Simulation summary

[Stillinger-Weber (force field)] ordered HgS0.5Te0.5 (R3m, #160): volume = 29.0 Å^3/atom
[SevenNet-l3i5 (machine-learned potential)] ScGa3N4 (Pm-3m), +1.5% biaxial strain in the (110) plane: volume = 10.6 Å^3/atom
[rVV10] ZrMo3Te8 (Pm, #6), uniaxial [001] strain of +1.2%: volume = 27.4 Å^3/atom
[DFT (PBE)] alpha-manganese sulfide (Fm-3m, #225), -1.2% (001) biaxial strain (remark: not the ground state): volume = 16.3 Å^3/atom [experiment: unstrained MnS (Fm-3m): volume = 17.82 Å³/atom (diffraction)]
[PET-OMAD-S (machine-learned potential)] In6P5Sb (Cm, #8), uniaxial [100] strain of +1%: volume = 26.8 Å^3/atom
[AM05] W2Mn3Si (P63/mmc, #194), nonmagnetic calculation: volume = 12.0 Å^3/atom
[PET-OMat-S (machine-learned potential)] ordered Ba0.5Sr0.25Ca0.25TiO3 (I4/mmm, #139), +1% (110) biaxial strain: volume = 12.7 Å^3/atom
[PBE+D3(BJ)] ordered Hf0.2Ti0.8Se2 (P-3m1, #164): volume = 21.2 Å^3/atom
[PBE+D3(BJ)] BiVS4 (P-6m2, #187), moments aligned ferromagnetically: volume = 20.0 Å^3/atom
[PBE+D3(BJ)] ReWS2Se2 (P-6m2, #187), uniaxial [1-100] strain of +1%: volume = 18.2 Å^3/atom
[DFT (PBEsol)] ordered GaAs0.8Sb0.2 (Cm, #8): volume = 24.1 Å^3/atom
[PET-OMAD-S (machine-learned potential)] ordered Ca0.5Sr0.5Hg (Fm-3m, #225): volume = 27.9 Å^3/atom
[DFT-LDA] InAs (Pa-3): volume = 24.7 Å^3/atom [experiment: InAs (F-43m): volume = 27.79 Å³/atom (diffraction)]
[r2SCAN meta-GGA] vacancy-ordered double perovskite rubidium hexachlorotitanate (Fm-3m, #225): volume = 27.8 Å^3/atom [experiment: volume = 27.13 Å³/atom (diffraction)]
[PET-OMat-S+D3(BJ) (machine-learned potential)] 2H-barium manganite (P63/mmc, #194), pressurized to 4.5 GPa (remark: not the ground state): volume = 13.4 Å^3/atom [experiment: BaMnO3 (P63/mmc) at ambient pressure: volume = 13.54 Å³/atom (diffraction)]
[PBE+D3(BJ)] mitrofanovite Pt3Te4 (R-3m): volume = 23.0 Å^3/atom [experiment: volume = 23.21 Å³/atom (diffraction)]
[DFT (PBEsol)] SrPb2Zr3O9 (Amm2, #38): volume = 14.4 Å^3/atom
[DFT (PBEsol)] NiO (R-3m), +2% biaxial strain in the (11-20) plane: volume = 8.9 Å^3/atom [experiment: unstrained NiO (Fm-3m): volume = 9.11 Å³/atom (diffraction)]
[rigid-ion Morse (force field)] orthorhombic barium titanate, +1.2% (001) biaxial strain (remark: doubtful): volume = 13.0 Å^3/atom [experiment: unstrained BaTiO3 (Amm2): volume = 12.85 Å³/atom (diffraction)]
[DFT (PBEsol)] AuAg3 (Pmmn, #59): volume = 16.7 Å^3/atom
[MACE-MPA-0 (machine-learned potential)] Cd2AsCl (P3m1, #156) (remark: doubtful: it relaxed to a cell whose proportions differ from the given one's by over 8%): volume = 31.9 Å^3/atom
[r2SCAN+rVV10] CdSnTe2 (P4mm): volume = 32.8 Å^3/atom
[DFT (PBE)] LiMg2Ag (Fm-3m, #225): volume = 18.6 Å^3/atom
[MACE-MPA-0 (machine-learned potential)] CoAl5 (P4/mmm, #123): volume = 14.7 Å^3/atom
[DFT-LDA] NaBiHf2O6 (R3), at 4 GPa: volume = 12.5 Å^3/atom
[DFT (PBEsol)] B20 cobalt monosilicide, +1.2% (001) biaxial strain: volume = 10.7 Å^3/atom
[GFN1-xTB (tight binding)] InGaP2 (P3m1): volume = 24.1 Å^3/atom
[r2SCAN meta-GGA] monoclinic BaBiO3 (C2/m), -2.4% biaxial strain in the (010) plane: volume = 16.1 Å^3/atom [experiment: unstrained BaBiO3 (C2/m): volume = 16.35 Å³/atom (diffraction)]
[rigid-ion Morse (force field)] Ba2TiSnO6 (P4mm, #99), +2% (001) biaxial strain (remark: doubtful): volume = 13.7 Å^3/atom
[rev-vdW-DF2] HgSbNI2 (Amm2, #38): volume = 32.8 Å^3/atom
[PET-OMAD-S (machine-learned potential)] WMoS6 (P4/mmm): volume = 24.9 Å^3/atom
[MACE-MPA-0 (machine-learned potential)] PbCdTe2 (P3m1): volume = 42.5 Å^3/atom